{"formula": "PtCo₂Mn", "sg": "No. 123", "xc": "hybrid DFT (HSE06)", "theoretical band-gap energy [eV]": 0.00}
{"formula": "FeMn₂Mo₃W₃Nb₃", "sg": "No. 44", "xc": "DFT-PBEsol", "DOS within ~0.4 eV of EF [states/eV per atom]": 0.701, "spin polarization near the Fermi level [%]": 14.98, "largest normal-mode wavenumber at the simulation cell's Brillouin-zone center [cm⁻¹]": 267.8, "maximum atom-resolved spin moment [μ_B]": 0.983, "enthalpy of mixing ΔH_mix from the F4̄3m end members NbWMoMn and NbWMoFe [meV/atom]": 2.125}
{"formula": "ordered Sc₀.₅In₀.₅WN₃", "sg": "No. 6", "case": "biaxially strained by -1% in the (100) plane", "xc": "hybrid DFT (HSE06)", "theoretical band-gap energy [eV]": 2.46}
{"formula": "ordered Al₀.₅Ga₀.₅VO₄", "sg": "No. 8", "xc": "DFT-PBEsol", "ε∞ (isotropic average)": 5.386, "long-wavelength refractive index n∞ averaged over polarisation directions": 2.321}
{"formula": "WAgCuS₄", "sg": "No. 23", "xc": "rVV10", "V/N [A^3/atom]": 23.1}
{"formula": "WCoCuAl", "sg": "P4mm", "xc": "PET-OMat-S (machine-learned potential)", "bulk elastic modulus [GPa]": 185}
{"formula": "ZnCd₅Te₄Se₂", "sg": "No. 8", "xc": "DFT (LDA)", "harmonic mean of the directional hole effective masses [m_0]": 0.110}
{"formula": "CdZn2S3", "sg": "Imm2", "xc": "DFT (LDA)", "V/N [A^3/atom]": 20.4}
{"formula": "ordered Mg₀.₂Cd₀.₈Se", "sg": "No. 160", "case": "biaxially strained by -1.2% in the (0001) plane", "xc": "DFT (r2SCAN)", "theoretical band-gap energy [eV]": 1.28}
{"formula": "wurtz-stannite Cu₂ZnSiS₄", "xc": "DFT-PBEsol", "lowest zone-center optical phonon frequency (negative if imaginary) [cm⁻¹]": 63.34, "ε∞ (isotropic average)": 7.692, "long-wavelength refractive index n∞ averaged over polarisation directions": 2.773}
{"formula": "ordered FrBa₀.₅Sr₀.₅F₃", "sg": "No. 225", "xc": "DFT (r2SCAN)", "me* [m_0]": 0.42}
{"formula": "BiCo₂Mn", "sg": "No. 71", "xc": "hybrid DFT (HSE06)", "theoretical band-gap energy [eV]": 0.00}
{"formula": "D022 Ni₃Ta", "sg": "No. 139", "case": "biaxially strained by -1.2% in the (001) plane", "xc": "hybrid DFT (HSE06)", "remark": "without LO-TO splitting", "highest Γ-point phonon frequency [cm⁻¹]": 272}
{"formula": "AgSr₂", "sg": "No. 140", "xc": "hybrid DFT (HSE06)", "theoretical band-gap energy [eV]": 0.00}
{"formula": "PtSbSe", "sg": "No. 31", "xc": "DFT (r2SCAN)", "V/N [A^3/atom]": 22.6}
{"formula": "Ni₂LaMgGe₂", "sg": "No. 164", "xc": "LAK", "heat of formation [eV per atom]": -0.55}
{"formula": "CaF2-type nickel disilicide", "case": "biaxially strained by +2.4% in the (111) plane", "xc": "DFT-PBEsol", "V/N [A^3/atom]": 13.4, "expt.": "unstrained NiSi2 (Fm-3m): volume = 13.17 Å³/atom (diffraction)"}
{"formula": "ZnAuBa₄", "sg": "No. 123", "case": "lattice parameters set to Ba₄CuZn values", "xc": "hybrid DFT (HSE06)", "DOS within ~0.2 eV of EF [states/eV per atom]": 0.927}
{"formula": "SnTi₂Ba₃O₉", "sg": "No. 164", "xc": "DFT-PBEsol", "heat of formation [eV per atom]": -2.92}
{"formula": "yttrium nickel borocarbide", "sg": "No. 139", "case": "biaxially strained by +2.4% in the (100) plane", "xc": "CHGNet 0.3.0 (machine-learned potential)", "E_strain [meV/atom]": 4.798, "half-trace of the in-plane stress tensor (compression negative) [GPa]": 2.981}
{"formula": "ordered Fe₂Sb₀.₂₅As₀.₅P₀.₂₅", "sg": "No. 44", "xc": "PBEsol+DMFT", "maximum long-time d-shell magnetic moment in the paramagnetic phase [μ_B]": 1.851, "largest instantaneous d-shell moment m_inst [μ_B]": 2.381, "mass enhancement m*/m": 2.883}
{"formula": "Ir3Si", "sg": "I4/mcm", "xc": "DFT (r2SCAN)", "heat of formation [eV per atom]": -0.39, "expt.": "formation enthalpy = -36.7 kcal/mol (298 K)"}
{"formula": "BiYCsH", "sg": "No. 156", "xc": "SG4", "lowest zone-center optical phonon frequency (negative if imaginary) [cm⁻¹]": 44.35}
{"formula": "Ga4AsSb3", "sg": "Pmm2", "case": "on the lattice of In4AsSb3", "xc": "DFT-PBEsol", "remark": "without LO-TO splitting", "highest Γ-point phonon frequency [cm⁻¹]": 179}